GaInO3 in P61 by HSEsol -> calculated band gap 3.5 eV; vs measured: GaInO3 (β-Ga2O3 type, C2/m): band gap = 3.3 eV (approximate)
Ti4Ni5Ag3Al4 in P-43m by HSE06 (remark: doubtful) -> energy of mixing from TiAg2Al and TiNi2Al in the Fm-3m structure 56.66 meV/atom
SrSbS2I in P21/m by PBEsol -> formation energy -1.2 eV/atom
TaTiSb in I4/mmm, (001) slab, d_slab = 14.3 Å by HSE06 (remark: doubtful: it includes the strain energy of another functional's geometry) -> surface energy 0.9 J/m2
Nb2O2F3 in C2/c, (001) surface, 10.7 Å film by SOGGA -> electron affinity 3.9 eV
CdClI in P21/m by r2SCAN+D3(BJ)+SOC -> formation energy -1.2 eV/atom
CuPdHfSi2 in I-4m2, (100) slab, d_slab = 7.5 Å by PBEsol -> work function 4.3 eV
Sn3Ta2S2Se8 in P3m1, P_S center (next to 3 Ta), on 1 of 6 sublattice sites by HSE03 -> density of states within about 0.4 eV of the Fermi level 0.266 states/eV per atom
Cu4La2CaSi4 in Immm, Cu_Si (q = 0) center (3-fold site), relative to the pure elements, supercell of 33 atoms by HSE06 (remark: doubtful: it includes the strain energy of another functional's geometry) -> formation energy 1.4 eV
RhSrKH6 in F-43m, (110) slab, d_slab = 8.1 Å by HSE06 -> ionization energy 5.9 eV
Hf5Te4 in I4/m, (101) slab, d_slab = 14.1 Å by r2SCAN+D3(BJ) -> calculated band gap 0.0 eV
HfSr2S4 in Pbam by DD-r2SCANH -> calculated widest gap near the Fermi level 2.991 eV, calculated gap between filled and empty levels 2.991 eV
Cd3Zr in Pm-3m, (111) slab, d_slab = 10.0 Å by HSE06 -> calculated band gap 0.0 eV
TiNb2Mo3 in Cmm2, (010) surface, 4.5 Å film by r2SCAN+D3(BJ)-ATM -> work function 4.5 eV
scheelite-type SrMoO4 in I41/a, Cr substituting for Mo, 1 in 4 by HSE06 -> calculated widest gap near the Fermi level 4.484 eV, calculated gap between filled and empty levels 4.484 eV
Ti2WO6 in P-31m, (10-10) slab, d_slab = 17.2 Å by HSEsol -> calculated band gap 0.0 eV
Hg8CdMgS8Se2 in C2 by MACE-MPA-0 (machine-learned potential) -> bulk modulus 47 GPa
Bi4InAlSr2 in Pmma by TM -> density of states within about 0.4 eV of the Fermi level 0.475 states/eV per atom
Ta2SrBa3O9 in P-3m1, Re_Ta center, on 1 of 4 sublattice sites by LDA -> net spin moment of the cell 2 μB, largest spin moment on one atom 1.185 μB
Ba5Al5Sn in P-6m2, Cd substituting for Sn, 1 in 4 by OFR2 (remark: doubtful: it includes the strain energy of another functional's geometry) -> substitution energy 1.7 eV
D022 NbAl3 in I4/mmm, Bi substituting for Al (site 1 of 2), 1 in 27 by r2SCAN -> lattice constant a 3.864 Å, lattice constant c 8.629 Å, mean distance from the doped site to its 12 nearest neighbours 2.913 Å, change in volume per atom 2.192 %
Sc3NiAu2 in P4/mmm, Pt substituting for Au, 1 in 8 by PBEsol -> density of states within about 0.4 eV of the Fermi level 0.760 states/eV per atom
Ag4Mg2Sr in I4/mmm, (100) slab, d_slab = 10.7 Å by HISS (remark: doubtful: it includes the strain energy of another functional's geometry) -> surface energy 0.9 J/m2
hexagonal Mn3Sn in P63/mmc by LDA -> density of states within about 0.4 eV of the Fermi level 1.181 states/eV per atom, spin polarisation near the Fermi level -31.29 %, largest spin moment on one atom 3.032 μB; vs measured: ordered moment = 3 μB (hexagonal, AB-stacked breathing kagome, for Mn, neutron diffraction)
WSnS3Se in Imm2, (110) surface, 10.2 Å film by LDA -> density of states within about 0.2 eV of the Fermi level 0.432 states/eV per atom
Sn4AuAg2 in C2/m by HSE06 -> density of states within about 0.4 eV of the Fermi level 0.350 states/eV per atom
PdHf4 in I4/mmm, (110) slab, d_slab = 6.8 Å by MVS -> density of states within about 0.2 eV of the Fermi level 0.912 states/eV per atom
NiRb3O2 in P42/mnm, Rh_Ni center, on 1 of 4 sublattice sites by r2SCAN+rVV10 -> substitution energy 0.6 eV
AuRuNb6 in Pm-3, Cu_Ru center, on 1 of 4 sublattice sites by r2SCAN -> substitution energy 1.4 eV
Bi2Te3 in Cm by LDA -> calculated band gap 0.2 eV; vs measured: Bi2Te3 (rhombohedral, R-3m): band gap = 0.14 eV (ceramic, 300 K, FTIR optical absorption)
Nb3Ta4C7 in R-3m, Ge_C center (site 2 of 4), 14.3% Ge substitution by PBEsol -> density of states within about 0.4 eV of the Fermi level 0.406 states/eV per atom
YAl in Pm-3m by LDA -> density of states within about 0.2 eV of the Fermi level 0.382 states/eV per atom, mean Fermi velocity 5.369 10⁵ m/s